We ran LAK on L10 TaIr (uniaxial [100] strain of +1.5%) and found that its volume is 16 Å3/atom. Experimentally, unstrained TaIr (Pmma) has a volume of 15.47 Å³/atom (diffraction).
When trigonal La4Sb2S3 (P-3m1) is calculated with r2SCAN+rVV10, the hole effective mass (harmonic mean over directions) is 0.477 m_0.
We ran OFR2 on orthorhombic Ru3RhAl4 (Pmmm) and found that its density of states N(E) averaged over approximately EF ± 0.2 eV is 0.657 states/eV per atom.
When rhombohedral Y2CO (R-3m) is calculated with BLYP, the volume is 16 Å3/atom.
When orthorhombic WTaRuNi (Pmmm) is calculated with r²SCAN, the formation energy from the elements is -0.1 eV atom⁻¹.
When cubic MgTiCuZn (F-43m) is calculated with HISS, the K0 is 99 GPa.
We ran r²SCAN on orthorhombic PtSbSe (Pmn2_1) and found that its dimensionless electron–phonon coupling λel-ph is 0.531 and its mean free path le of conduction electrons at 300 K is 5.451 nm.
We ran r²SCAN on La2CoRh2Ni (C2/m) (+1.6% uniaxial strain along [010]) and found that its density of states N(E) averaged over approximately EF ± 0.2 eV is 0.709 states/eV per atom, its strain energy is 1.377 meV per atom and its applied uniaxial stress (σ > 0 for tension) is 1.624 GPa.